Computed values

At the r²SCAN level, Heusler AlHfNi2 (remark: metallic, and in good metals electrons carry most of the heat) shows an electronic contribution to the thermal conductivity (WF law, PBEsol, 300 K) of 21 W m⁻¹ K⁻¹, a Pugh's ductility index (B/G) of 3.48, a longitudinal speed of sound of 4.97 km/s, a vt of 2.27 km/s, a Debye velocity of 2.55 km/s, a Debye temp. of 317 K and a minimum lattice thermal conductivity κ_min of 0.92 W m⁻¹ K⁻¹. In experiments on it, the Debye temperature is 287 K (calorimetric, low-temperature specific heat).
At the r²SCAN level, Al2NbTa2 in P4/mbm, no. 127 shows a heat of formation of -0.27 eV per atom.
According to r²SCAN, Ag2AcGe2 in I4/mmm, no. 139 has a NN Ge–Ge separation of 2.51 angstrom, a minimum Ag–Ge interatomic distance of 2.69 angstrom and a minimum Ac–Ge interatomic distance of 3.41 angstrom.
According to r²SCAN, CuPd6Nb in P4/mmm, no. 123 has a C11 of 296 GPa, a C12 of 111 GPa, a C13 of 168 GPa, a C33 of 254 GPa, a C44 of 110 GPa and a C66 of 32.2 GPa.